CsTiOSe [Pmm2, No. 25], lattice fixed to that of RbTiOSe
functional: DFT (LDA)
electronic DOS in a window of about ±0.2 eV centered on the Fermi energy: 0.661 states/eV per atom
Fermi velocity averaged over the Fermi surface: 2.141 10⁵ m/s
spin polarization around the Fermi energy: 56.94 %
maximum local spin moment: 0.751 μ_B

orthorhombic PtSi [Pnma, No. 62], (001) plane strained biaxially by +2%
functional: DFT-PBEsol
mean atomic volume: 15.2 A^3/atom
measured: unstrained PtSi (Pnma): volume = 14.95 Å³/atom (diffraction)

Sn4Ge3Si3 [Imm2, No. 44]
functional: PET-OMAD-S (machine-learned potential)
remark: without LO-TO splitting
top zone-centre optical mode: 346 cm-1

PdTeSe [C2/m, No. 12], uniaxial [010] strain of -1.5%
functional: PET-OMat-S (machine-learned potential)
mean atomic volume: 22.8 A^3/atom

CsCl-type LaMg
functional: AM05
electronic DOS in a window of about ±0.2 eV centered on the Fermi energy: 1.052 states/eV per atom
Fermi velocity averaged over the Fermi surface: 3.423 10⁵ m/s

InGa3P3As [Amm2, No. 38]
functional: DFT (r2SCAN)
computed band-gap energy: 1.32 eV

TiO2 [P4_2/nmc, No. 137]
functional: GW (G₀W₀@LDA)
computed Eg (direct): 3.959 eV
measured: TiO2 (anatase, I41/amd): smallest direct gap = 3.5 eV

Hf2ZrTiO8 [P-42m, No. 111], uniaxial [100] strain of +1.6%
functional: MACE-MPA-0+D3(BJ) (machine-learned potential)
E(ε) − E(0): 2.654 meV per atom
applied uniaxial stress (σ > 0 for tension): 4.682 GPa

FeB-type HfSi [Pnma, No. 62]
functional: DFT-PBEsol
mean atomic volume: 16.7 A^3/atom
measured: volume = 16.97 Å³/atom (diffraction)

alpha-AlF3 [R-3c], on the lattice of GaF3
functional: DFT-PBEsol
C33: 155.9 GPa
C44: 80.58 GPa
Hill-averaged Poisson ratio: -0.218
longitudinal acoustic velocity (polycrystalline average): 5.859 km/s
isotropic aggregate VS: 4.499 km/s
ΘD (elastic): 628.9 K

InGaSSe [P-3m1, No. 164]
functional: PBE+D3(BJ)
lattice constant a: 3.799 Å
length of lattice vector c: 16.15 Å
calculated density: 4.862 g/cm³
average nearest-neighbor distance: 2.510 Å

Hf2Co2Sn [P4/mbm, No. 127]
functional: DFT-PBE
lattice constant a: 7.147 Å
length of lattice vector c: 3.270 Å

Ge2Sb2SeTe4 [Cm, No. 8]
functional: MACE-MPA-0 (machine-learned potential)
formation energy per atom: -0.11 eV atom⁻¹

SnPt3Se8 [C2/m, No. 12]
functional: rev-vdW-DF2
electronic DOS in a window of about ±0.4 eV centered on the Fermi energy: 0.212 states/eV per atom

ZnHfTa2O8 [P2]
functional: DFT (LDA)
remark: doubtful
hole effective mass (harmonic mean over directions): 3.080 m0

Pt2IrNiSi4 [Pm]
functional: DFT-PBE
formation energy per atom: -0.65 eV atom⁻¹